Computed values

* 2H-WSe2: G0W0 with spin-orbit coupling computed band gap 1.39 eV; vs measured: band gap 1.2 eV (indirect)
* Ge3Te5S in Cc: hybrid DFT (HSE06) computed band gap 1.43 eV
* CaTa2O6 in Pnma: hybrid DFT (HSE06) computed band gap 5.15 eV; vs measured: CaTa2O6 (phase not stated): band gap 4.0 eV
* TbIn3F6 in R3: hybrid DFT (HSE06) (remark: 4f levels left out) computed band gap 3.08 eV
* MnPtO4 in I4_1md: DFT (r2SCAN) computed band gap 0.17 eV
* sulvanite-type Cu3TaSe4 in P-43m: DD-RSH-CAM with spin-orbit coupling computed band gap 2.78 eV; vs measured: band gap 2.35 eV
* Ba2Te7O16 in C2: PBE0 computed band gap 4.73 eV
* Pb3CrO6 in P-1: hybrid DFT (HSE06) computed band gap 2.66 eV